Computed values

| Compound | Space group | System | Functional | Result | observed |
|---|---|---|---|---|---|
| BaMg₂Ag₄ intermetallic | I4/mmm | - | r²SCAN, from the optical spectrum | plasma energy of the free electrons 4.09 eV | - |
| LiTa₂N₃ (lithium tantalum nitride) | P6₃/mcm | - | r2SCAN | net moment 0.00 μB/atom | - |
| In₂ZnSeS₃ | P2/m | - | ensemble Monte Carlo (on r²SCAN's valleys corrected by HSE06) | mean velocity of electrons over their first 50 nm at 100 kV/cm 1.70 10⁷ cm/s; drift velocity of electrons at 100 kV/cm 0.94 10⁷ cm/s | - |
| Ti₄Be₅Si₃ (titanium beryllium silicide) | Pmn2₁ | - | r2SCAN | resistivity at 300 K of a square wire 8 nm wide in r2SCAN, with any correction for spin-orbit coupling 22.9 μΩ cm; Drude lifetime of the electrons at 300 K in r2SCAN, with any correction for spin-orbit coupling 16.9 fs; phonon-limited resistivity at 77 K by Ziman's formula in r2SCAN, with any correction for spin-orbit coupling 1.91 μΩ cm; plasma energy in r2SCAN, with any correction for spin-orbit coupling 3.24 eV; rise of the phonon-limited resistivity with temperature at 300 K 0.448 % per K; ratio of the highest to the lowest resistivity by direction in r2SCAN, with any correction for spin-orbit coupling 2.93 | - |
| Cu₂TiO₄ (copper titanium oxide) | I4₁/a | - | r²SCAN+U with the gap of HSE06, with independent particles | film's extinction coefficient k at 193 nm 1.66; film's refractive index n at 193 nm 2.42 | - |
| PdBr2 | Pnnm | temperature: 300 | r²SCAN+rVV10 | lattice thermal conductivity along c at 300 K by the Boltzmann equation in r2SCAN 4.26 W/(m K) | - |
| FeVO₄ (iron vanadium oxide) | P-1 | - | r²SCAN+U | bulk modulus 157 GPa | FeVO4 (P2/c): bulk modulus 174 GPa (high-pressure powder XRD) |
| Ta6Zn7 | R-3m | - | r2SCAN | net moment 0.00 μB/atom | - |